Q: What does PBE give for cuprite (Cu₂O) (biaxial ε∥ = +3%, (001) plane) (remark: without LO-TO splitting)?
A: The highest zone-center phonon frequency is 608 cm⁻¹.
In experiments on unstrained Cu2O (cuprite, Pn-3m), the highest zone-centre phonon is 605 cm⁻¹ (single crystal, infrared reflectance with Kramers-Kronig transformation).

Task: estimate the PET-OMat-S (machine-learned potential) result for NiCa₂H₄ in Cmmm.
Answer: bulk modulus 42 GPa

Task: estimate the LDA result for Mg₄SeTe₃ in P3m1 ((0001) biaxial strain, ε∥ = -1.5%, ε⊥ = 0).
Answer: energy relative to the unstrained cell 4.224 meV/atom and mean in-plane stress, positive in tension -1.478 GPa

Task: estimate the LDA result for CoFeB in Ima2 (biaxial ε∥ = +0.75%, (001) plane).
Answer: net magnetic moment 0.91 μB per atom

Q: What does revPBE give for Cd₂Si₂As₃Br₃ in Cm (remark: doubtful: it includes the strain energy of another functional's geometry)?
A: The formation energy is -0.29 eV per atom.

Task: estimate the LDA result for a nanosheet of SnSe (biaxial in-plane strain ε = +2%).
Answer: lowest optical phonon at the zone centre (negative if imaginary) 50.04 cm⁻¹

Q: What does LDA give for CdO in Pmn21 (on the lattice of SnO) (remark: doubtful)?
A: The density of states within about 0.4 eV of the Fermi level is 0.095 states/eV per atom.

Task: estimate the PBEsol result for pyrochlore Mn₂Y₂O₇ (uniaxially strained by -0.75% along [001]).
Answer: density 5.564 g/cm³, mean distance to the nearest neighbour 1.965 Å, shortest distance from O to its first shell of neighbours 1.901 Å, longest distance from O to its first shell of neighbours 2.132 Å and mean transverse strain 0.218 %

Q: What does PBE give for Ba2SrTi3O9 in P4mm (-0.8% biaxial strain in the (001) plane)?
A: The computed smallest direct gap is 2.447 eV.

Task: estimate the MACE-MPA-0 (machine-learned potential) result for a nanosheet of WNbS₄ (biaxial in-plane strain ε = +2.4%) (remark: without LO-TO splitting).
Answer: highest zone-center phonon frequency 376 cm⁻¹

Task: estimate the r2SCAN result for Al₂In in I4/mmm (at 4 GPa) (remark: doubtful).
Answer: density of states within about 0.2 eV of the Fermi level 0.342 states/eV per atom

Task: estimate the rev-vdW-DF2 result for ZrTa2SnS8 in P2.
Answer: volume 21.8 Å³ per atom

Q: What does r2SCAN+D3(BJ) give for Hg₂O in Pn-3m (remark: doubtful)?
A: The density of states within about 0.2 eV of the Fermi level is 0.280 states/eV per atom.

Q: What does PBE give for PbSi₆C₄Ge₃ in R3m?
A: The volume is 15.2 Å³ per atom.

Task: estimate the SevenNet-l3i5 (machine-learned potential) result for Cd2SeTe in R3m (+1% biaxial strain in the (0001) plane).
Answer: energy relative to the unstrained cell 1.399 meV/atom and mean in-plane stress, positive in tension 0.671 GPa

Q: What does LDA give for V₂TiZrO₈ in Imm2?
A: The net magnetic moment is 0.17 μB per atom.

Q: What does PBE give for NbHfCSi in R3m?
A: The formation energy is -0.58 eV per atom.

Task: estimate the TPSS result for CaLi₂Si in Pm-3m.
Answer: density of states within about 0.4 eV of the Fermi level 0.446 states/eV per atom

Q: What does MACE-MPA-0 (machine-learned potential) give for Cd2BiNTe6 in P31m?
A: The volume is 29.5 Å³ per atom.

Task: estimate the PW91 result for Al₂Ga₄P₃Sb₃ in P-4m2 (remark: doubtful: the gap is so narrow that the bands may be inverted).
Answer: hole mass (harmonic mean over directions) 0.096 m_e

Q: What does PBEsol give for InY₅N₆ in C2/m?
A: The computed band gap is 0.56 eV.

Q: What does MACE-MPA-0+D3(BJ) (machine-learned potential) give for LiCaHSnO₄ in P2₁?
A: The volume is 12.6 Å³ per atom.

Task: estimate the PBE+D3(BJ) result for W₂S₃Te in P3m1 (uniaxially strained by -3.6% along [1-100]).
Answer: mean electron effective mass 0.50 electron masses

Q: What does r2SCAN give for IrLiF₆ in R-3?
A: The net magnetic moment is 0.25 μB per atom.